First-principles data

compound; space group; system; method; remark; theoretical VBM–CBM gap [eV]; measured
lambda-WFe2; -; -; DFT-r2SCAN; -; 0.0; -
PbTi2O6; C2/m, monoclinic; -; DFT-HSE06; -; 2.2; -
W7MoSe16; P-6m2, hexagonal; -; DFT-HSE06; -; 1.5; -
MgAs4; P41212, tetragonal; -; DD-r2SCANH with spin-orbit coupling; -; 1.5; -
Ca2Ti3O8; C2/m, monoclinic; -; an optimally tuned hybrid; -; 5.0; -
K2LiTa6O12(PO4)3; P1, triclinic; -; DFT-HSE06; -; 4.7; -
Zn8Si8Sb3As12P; C2; -; r2SCANh; -; 1.6; -
AgCuZnGeTe4; I-4, tetragonal; -; r2SCANh; -; 0.4; -
Er3Sb2Se; Immm; -; DFT-r2SCAN; 4f levels left out; 0.0; -
Ba3La4O9; Cc, monoclinic; -; DFT-HSE06; -; 5.1; -
Zn3Ni36RhO40; P-1, triclinic; -; r2SCANh; -; 1.9; -
RbCuMnSe2; I-4m2; -; DFT-HSE06; -; 2.6; -
chalcopyrite CuGaSe2; -; -; DFT-HSE06; -; 1.4; band gap = 1.68 eV (chalcopyrite)
LiHgAsO4; Cmcm; -; DFT-HSE06; -; 2.3; -
BaCa26O27; Fm-3m, cubic; -; r2SCAN0; -; 6.2; -
LiV3O8; P21/m; -; DFT-HSE06; -; 3.0; -
Mg4RhAg3; Im-3m, cubic; -; DFT-r2SCAN; -; 0.0; -
HfVN2; P63/mmc, hexagonal; -; DFT-HSE06; -; 0.9; -
BiO(CH4N2)(CH4PO3N2)(CH5PO3N2)2(OH)2; P1, triclinic; -; HSE06+D3; -; 3.8; -
Y5CS4; I4/m, tetragonal; -; DFT-PBEsol; -; 0.0; -
Cu8InGa7O16; P1, triclinic; -; DFT-r2SCAN; -; 0.2; -
LiSr4B3N6; Im-3m, cubic; -; G0W0 with spin-orbit coupling; -; 3.9; -
Ca4In6O13; Iba2, orthorhombic; -; DFT-HSE06; -; 2.1; -
Pb2TeS; R-3m, rhombohedral; start: r²SCAN; GW (G0W0@r2SCAN); -; 1.1; -
Hf7ZrO16; P-1, triclinic; -; DFT-HSE06; -; 5.6; -
Lu3Sb5O12; I-43m, cubic; -; DFT-HSE06; -; 4.2; -
Sr3Pt4In4; Immm, orthorhombic; -; DFT-r2SCAN; -; 0.0; -
ZnMoO4; C2/m, monoclinic; -; r2SCAN+U; -; 3.9; ZnMoO4 (P2/c): band gap = 3.17 eV (powder, diffuse reflectance)
Sr15MgNb8O24N8; Cm, monoclinic; -; DFT-HSE06; -; 1.5; -
SrAg2GeSe4; I-4, tetragonal; -; DFT-HSE06; -; 1.6; -
Sr16Nb7SbO24N8; Amm2; -; DFT-HSE06; -; 1.5; -
BiIn31Se32S16; Cm, monoclinic; -; HSEsol; -; 2.1; -